DFT results

| formula | symmetry | system | experiment | theory | remark | result |
|---|---|---|---|---|---|---|
| CuGe2N3 | Cmc21 | -0.8% biaxial strain in the (001) plane | - | DFT (PBE) | - | distance from Cu to its farthest first-shell neighbor 2.163 Å; out-of-plane strain normal to (001) 0.459 % |
| cubic ZrCu2Au | Fm-3m, #225 | - | - | DFT-LDA | - | electronic DOS in a window of about ±0.2 eV centered on the Fermi energy 0.599 states/eV per atom; average electron speed at the Fermi level 4.587 10⁵ m/s |
| orthorhombic Bi2Se2ICl | Pmn21, #31 | at the lattice parameters of Bi2S2ICl | - | r²SCAN+D3(BJ) | doubtful | mh* (harmonic average over directions) 0.942 m0 |
| BiIn3Se2Te4 | - | atomically thin sheet | - | DFT (PBE) | doubtful | ionization potential 5.43 eV |
| rhombohedral CdHfBi2 | R-3m, #166 | - | - | DFT (PBEsol) | - | electronic DOS in a window of about ±0.2 eV centered on the Fermi energy 0.405 states/eV per atom; average electron speed at the Fermi level 7.155 10⁵ m/s |
| Cu2O | Pn-3m | +0.75% biaxial strain in the (001) plane | unstrained Cu2O (cuprite, Pn-3m): band gap = 2.1 eV | HSE06+D3(BJ) | - | calculated electronic band gap 2.01 eV |
| ScTaNO | P-6m2 | on the lattice of ScTaCO | - | DFT (PBEsol) | - | average nearest-neighbor distance 2.231 Å; mean distance between the nitrogen site and the 6 closest atoms 2.220 Å |
| tetragonal Sn2BiNbO6 | P4/mmm, #123 | - | - | DFT (PBEsol) | - | formation energy from the elements -1.41 eV/atom |
| BaSrTi2O6 | R3m | -2% biaxial strain in the (0001) plane | - | rigid-ion Morse (force field) | doubtful | atomic volume 12.1 A^3/atom |
| tetragonal LiLaAg2 | P4/mmm, #123 | +0.8% uniaxial strain parallel to [110] | - | PET-OMAD-S (machine-learned potential) | - | atomic volume 22.9 A^3/atom |
| rhombohedral Sc2In2AlN5 | R3m, #160 | - | - | DFT (PBEsol) | - | atomic volume 11.2 A^3/atom |
| triclinic BiSbAs2O10 | P-1, #2 | (100)-plane biaxial strain: -2% | - | DFT (PBE) | - | a-axis length 5.559 Å; b-axis length 5.651 Å; lattice constant c 7.251 Å; density ρ 5.276 g/cc; average nearest-neighbor distance 1.794 Å; min. Bi–1NN distance 2.058 Å |
| orthorhombic RbLuSn2O6 | Amm2, #38 | at a pressure of 1.5 GPa | - | AM05 | - | atomic volume 13.7 A^3/atom |
| NiCuIn | P3m1 | - | - | DFT (r2SCAN) | - | formation energy from the elements 0.21 eV/atom |
| orthorhombic HfPtSi2 | Pmn21, #31 | (001)-plane biaxial strain: -2.4% | - | PW91 | - | calculated electronic band gap 0.00 eV |
| trigonal Ta2W2Se5Te3 | P3m1, #156 | - | - | LDA (VWN) | - | electronic DOS in a window of about ±0.4 eV centered on the Fermi energy 0.401 states/eV per atom |
| orthorhombic W2SSe3 | Pmn21, #31 | (001)-plane biaxial strain: -2.25% | - | DFT (r2SCAN) | - | calculated electronic band gap 1.02 eV |
| W3Nb3PtAg | Pmmm | - | - | DFT (r2SCAN) | - | Debye temperature (elastic) 266.3 K |
| HfSnGe2O8 | I-4 | -0.8% uniaxial strain along [001] | - | DFT (PBEsol) | - | a-axis length 4.843 Å; lattice constant c 10.50 Å; density ρ 7.693 g/cc; average nearest-neighbor distance 1.839 Å; min. Hf–1NN distance 2.103 Å; distance from Hf to its farthest first-shell neighbor 2.241 Å |
| TiNb2N3 | P-3m1 | - | - | PET-OMat-S (machine-learned potential) | - | Voigt–Reuss–Hill shear modulus 110.3 GPa; Young's modulus E in the Hill approximation 291.7 GPa; elastic modulus C11 415.7 GPa; elastic modulus C12 162.7 GPa; elastic modulus C13 235.1 GPa; elastic modulus C33 371.1 GPa |
| rock-salt SnC | - | - | - | PW91 | - | formation energy from the elements 1.32 eV/atom |
| LiLa2RuO6 | P21/c | -2.25% biaxial strain in the (010) plane | unstrained LiLa2RuO6 (P21/c): ordered moment = 2.2 μB (for Ru, give or take 0.2, by neutron diffraction) | PW91 | - | maximum local spin moment 1.689 μB |
| rhombohedral SrNb3O6 | R3m, #160 | - | - | MACE-MPA-0 (machine-learned potential) | without LO-TO splitting | ω_max(Γ) 450 cm⁻¹ |
| tetragonal Th2Al | I4/mcm, #140 | - | - | DFT (r2SCAN) | - | lowest zone-center optical phonon frequency (negative if imaginary) 73.22 cm⁻¹ |
| monoclinic PtPdGeSi | P21/m, #11 | (100)-plane biaxial strain: +0.5% | - | optB88-vdW | - | electronic DOS in a window of about ±0.2 eV centered on the Fermi energy 0.300 states/eV per atom; energy difference ΔE with respect to the unstrained lattice 0.516 meV/atom; average in-plane normal stress (+ tensile, − compressive) 0.825 GPa |
| hexagonal BaCaZn2Ge2 | P-6m2, #187 | - | - | DFT (PBE) | - | electronic DOS in a window of about ±0.2 eV centered on the Fermi energy 0.371 states/eV per atom; Voigt–Reuss–Hill shear modulus 28.55 GPa; Young's modulus E in the Hill approximation 69.99 GPa; elastic modulus C11 100.7 GPa; elastic modulus C12 30.36 GPa; elastic modulus C13 16.64 GPa |
| Ga5P4As | R3m | - | - | PET-OMAD-S (machine-learned potential) | without LO-TO splitting | ω_max(Γ) 370 cm⁻¹ |
| orthorhombic NbW2MoSe8 | Pmm2, #25 | (010)-plane biaxial strain: -1.5% | - | PBE+D3(BJ) | - | distance from Mo to its farthest first-shell neighbor 2.531 Å; out-of-plane strain normal to (010) 0.602 % |
| monoclinic Mg2MnAs2O8 | P21/c, #14 | - | - | PBE+U | - | net magnetization 0.00 μ_B/atom |
| orthorhombic HfGeO4 | Cmmm, #65 | (001)-plane biaxial strain: +3% | - | DFT-LDA | - | distance from O to its farthest first-shell neighbor 2.140 Å; out-of-plane strain normal to (001) -1.709 % |
| Nb2O5 | Cmcm | - | Nb2O5 (phase not stated): density = 4.5 g/cm³ | PBE+D3(BJ) | - | density ρ 4.475 g/cc; average nearest-neighbor distance 1.873 Å; a-axis length 3.808 Å; b-axis length 9.938 Å; lattice constant c 10.43 Å; mean distance between the niobium site and the 5 closest atoms 1.968 Å |
| monoclinic LaScNb2O8 | C2, #5 | - | - | DFT (PBE) | - | mean distance between the scandium site and the 8 closest atoms 2.312 Å |